First-principles data

crystal; symmetry; system; functional; remark; result; lab value
Mg2CuSn; F-43m; -; PBEsol; without LO-TO splitting; maximum zone-center phonon frequency (no LO-TO splitting) 253 cm⁻¹; -
As1 B1 Ba1 Ir2; I4mm, No. 107; -; r2SCAN+D3(BJ); -; ΔHf -0.66 eV per atom; -
Ba1 Ca1 Pt1 Sr2; P4/mmm, No. 123; -; AM05; -; lowest zone-center optical phonon frequency (negative if imaginary) 36.63 cm⁻¹; -
C4 Hf1 Ti2 W1; R3m, No. 160; same cell size and shape as TaWTi2C4; PBEsol; without LO-TO splitting; maximum zone-center phonon frequency (no LO-TO splitting) 746 cm⁻¹; -
Cs1 F6 Rb1 Te1; P3, No. 143; biaxially strained by -0.5% in the (0001) plane; PBEsol; -; "energy relative to the unstrained structure 0.108 meV/atom; half-trace of the in-plane stress tensor (compression negative) -0.177 GPa"; -
Li1 Na1 Se1; P4/nmm, No. 129; -; PBEsol; -; "lowest zone-center optical phonon frequency (negative if imaginary) 99.67 cm⁻¹; direction-averaged optical dielectric constant 4.556; n∞ (orientational average) 2.134; ne − no -0.034"; -
Te; P3121, No. 152; +0.5% strain applied along the [0001] axis; QSGW; -; theoretical E_gap 1.12 eV; unstrained Te (P3221): band gap = 0.33 eV (single crystal, 10 K, absorption edge fitted with exciton theory)
Nb2 V1 W1; Fm-3m, No. 225; -; optPBE-vdW; -; volume per atom 16.6 Å³ per atom; -
MoVCu2Ge4; P4mm; -; PET-OMAD-S (machine-learned potential); -; lowest zone-center optical phonon frequency (negative if imaginary) 100.1 cm⁻¹; -
Hf2 Sb3 Sn1; P-4m2, No. 115; -; TPSS; doubtful: it includes the strain energy of another functional's geometry; ΔHf -0.41 eV per atom; -
Ge1 Te1; P3m1, No. 156; -; rVV10; without LO-TO splitting; maximum zone-center phonon frequency (no LO-TO splitting) 188 cm⁻¹; Ge1 Te1 (rhombohedral, R3m): highest zone-centre phonon = 122 cm⁻¹ (A1 mode, Raman)
Al4 Ni1 Pt2 Ru1; Cmmm, No. 65; -; MS-B86bl; -; density of states within about 0.2 eV of the Fermi energy 0.338 states/eV per atom; -
Ga2 P1 Sb1; I-42d, No. 122; -; r²SCAN; -; volume per atom 24.1 Å³ per atom; -
Al3 Cu1 Sn2 Y3; P-62m, No. 189; -; r²SCAN; -; "ρph(300 K) in the ab plane 28.42 μΩ·cm; phonon-limited resistivity along the c axis at 300 K 34.55 μΩ·cm; electron-phonon interaction constant lambda 0.345; electronic mean free path at T = 300 K 7.311 nm"; -
Au2 In1 Y1; Fm-3m, No. 225; same cell size and shape as ZrAu2In; PBEsol+SOC; doubtful; average electron speed at the Fermi level 8.267 10⁵ m/s; -
Au; -; biaxially strained by -1.5% in the (111) plane; PBEsol; -; theoretical E_gap 0.00 eV; unstrained Au (Fm-3m): band gap = 0 eV (a metal, no gap)